First-principles data

cubic indium monosulfide (Fm-3m) by PBE+D3(BJ) → formation energy -0.54 eV/atom; vs measured: InS (Pnnm): formation enthalpy -138.1 kJ/mol (298.15 K)
La2RuGaO6 (I4/m) by MACE-MPA-0 (machine-learned potential) → formation energy -2.51 eV/atom
tetragonal NaInTe2 (I4/mcm) by PET-OMat-S (machine-learned potential) → formation energy -0.59 eV/atom
hexagonal zirconium disulfide (P6_3/mmc) by PBE+D3(BJ) → formation energy -1.47 eV/atom; vs measured: ZrS2 (P-3m1): formation enthalpy -138 kcal/mol, or -1.99 eV/atom (298 K)
tetragonal ordered Cd0.5Zn0.5Se (P-4m2) by SevenNet-l3i5+D3(BJ) (machine-learned potential) → formation energy -0.60 eV/atom
tetragonal ErTi3Ni4 (P4/mmm) by PBE → formation energy -0.33 eV/atom
hexagonal ScAgGe (P-62m) by vdW-DF-C09 → formation energy -0.63 eV/atom
tetragonal La2CrO6 (I-42m) by PBE → formation energy -2.82 eV/atom
cubic Cu2NiSn (Fm-3m) by LDA (remark: doubtful: it includes the strain energy of another functional's geometry) → formation energy 0.09 eV/atom; vs measured: Cu2NiSn (alloy, Fm-3m): formation enthalpy -56.39 kJ/mol (298 K, tin solution drop calorimetry)
trigonal BiVC2 (P3m1) by PBE+D3(BJ) → formation energy 0.88 eV/atom
rhombohedral ordered In0.6Al0.4P0.2Sb0.8 (R3m) by LAK (remark: doubtful: it includes the strain energy of another functional's geometry) → formation energy -0.23 eV/atom
orthorhombic CdZnSnO4 (Pmc2_1) by PBE → formation energy -1.36 eV/atom